Calculations on solid hydrogen peroxide (HO) (at 4 GPa) with HSE06+D3 yield a computed band gap of 7.4 eV. Calculations on SnSrP2O8 in P-3 with HSE06 yield a bulk modulus of 50 GPa. With LAK, we obtain for TiWTa2C4 in Cmmm a computed band gap of 0.0 eV. Calculations on Sn2Ru in I4/mcm with r2SCAN-L yield a volume of 20 Å³ per atom. When it is measured, the volume is 19.37 Å³/atom (diffraction). With HSE06+D3(BJ), we obtain for Zr4P2Se3S in Pm (-1.5% uniaxial strain along [100]) a computed band gap of 0.0 eV. With r2SCAN, we obtain for CaSr2F6 in Immm an electron effective mass of 0.54 electron masses. With r2SCAN, we obtain for Li2GaVO4 in I-4 an electron effective mass of 0.83 electron masses. Calculations on Sc2O2Se in P-3m1 with rVV10 yield a volume of 15 Å³ per atom. Calculations on TaAs in I4_1md (+1.5% uniaxial strain along [001], other dimensions held) with r2SCAN yield a mean distance to the nearest neighbour of 2.626 Å, a shortest distance from Ta to its first shell of neighbours of 2.626 Å and a longest distance from Ta to its first shell of neighbours of 2.627 Å. With r2SCAN, we obtain for Zn4MgO5 in I-4 a volume of 12 Å³ per atom. Calculations on ZnNa2KH5 in Immm with PBEsol (remark: without LO-TO splitting) yield a highest zone-center phonon of 1267 cm⁻¹. With r2SCAN, we obtain for LiNaSeO4 in I-4 an electron effective mass of 0.64 electron masses. Calculations on MgZn4S4Se in R3m with vdW-DF-cx yield a computed band gap of 1.7 eV. Calculations on LaMg2Sr in P4/mmm with r2SCAN yield a volume of 34 Å³ per atom. With r2SCAN, we obtain for In5Au in P4/mmm a volume of 24 Å³ per atom. Calculations on GaAl4 in I4/m with mBEEF yield a volume of 16 Å³ per atom. With r2SCAN, we obtain for TiCu3 in Pmmn (-3% uniaxial strain along [010]) a longest distance from Ti to its first shell of neighbours of 2.640 Å and a mean transverse strain of 1.053 %. Calculations on Al3InSb4 in Pmm2 with HISS yield a lowest optical phonon at the zone centre (negative if imaginary) of 53.89 cm⁻¹. Calculations on RbRhO2 in R-3m with PBEsol yield a shear modulus (Hill average) of 73.32 GPa, a Young's modulus (Hill average) of 184.8 GPa, an elastic constant C11 of 277.8 GPa, an elastic constant C12 of 77.11 GPa and an elastic constant C13 of 69.45 GPa. With HSE06, we obtain for MnCu4Se4 in I-42m a computed band gap of 0.0 eV. With MS2, we obtain for Sn2Si4GeC in Cmm2 (remark: doubtful: it includes the strain energy of another functional's geometry) an energy of mixing from Sn2Si5C and Sn2Ge5C in the Cmm2 structure of -8.094 meV/atom. Calculations on SrLiNaSiO4 in I-4 with evGW@r2SCAN yield a computed band gap of 8.2 eV. With PBEsol, we obtain for AlCo6P4 in P-6m2 a formation energy of -0.7 eV per atom. With r2SCAN, we obtain for Au5IrCr2 in I4/mmm a lowest optical phonon at the zone centre (negative if imaginary) of 61.42 cm⁻¹.